First-principles data

formula & symmetry & system & theory & volume [Å³/atom] & observed \\
\hline
W$_8$Hg & No. 139 & +2.4% uniaxial strain parallel to [001] & GGA-PBEsol & 16 & - \\
Rb$_2$PdF$_5$ & No. 123 & external pressure of 7.5 GPa & r²SCAN & 16 & - \\
B1 potassium bromide & - & - & GGA-PBEsol & 35 & volume = 35.94 Å³/atom (diffraction) \\
TaNb$_2$C$_2$ & No. 71 & - & GGA-PBEsol & 13 & - \\